When MgCaO2 (Pmmn) (+2.4% biaxial strain in the (001) plane) is calculated with DD-RSH-CAM, the calculated band gap is 7.2 eV.

We ran HSE06 hybrid DFT on SnGe (P-6m2) (-1.5% uniaxial strain along [0001]) and found that its calculated band gap is 0.0 eV.

We ran DFT-LDA on Pt2V2S6TeSe (Cm) and found that its calculated band gap is 0.0 eV.

We ran HSE03+SOC on Ru3TiB (Pm-3m) and found that its calculated band gap is 0.0 eV.

We ran HSE06+D3(BJ) on Sb2Se2Te (R3m) (-1.2% uniaxial strain along [1-100]) and found that its calculated band gap is 0.4 eV.

When WMoS2Se2 (Cm) is calculated with rev-vdW-DF2, the calculated band gap is 0.9 eV. In the lab, WMoS2Se2 (alloy, P63/mmc) shows an optical gap of 1.74 eV (nanostructure, UV-Vis absorbance).

When MoTiZrN3 (P312) is calculated with HSE06 hybrid DFT, the calculated band gap is 0.0 eV.

When PtSnS4 (P-3m1) (at 2 GPa) is calculated with rev-vdW-DF2, the calculated band gap is 0.3 eV.

When cassiterite (SnO2) is calculated with r2SCAN0, the calculated band gap is 4.4 eV. Experiment gives it a band gap of 3.6 eV (rutile, direct, low temperature).

When W3Pd (Pm-3n) is calculated with r2SCAN meta-GGA, the calculated band gap is 0.0 eV.

When ZnZr3 (P-6m2) is calculated with DFT-LDA, the calculated band gap is 0.0 eV.

We ran r2SCAN0 on SbP5 (Cm) and found that its calculated band gap is 1.4 eV.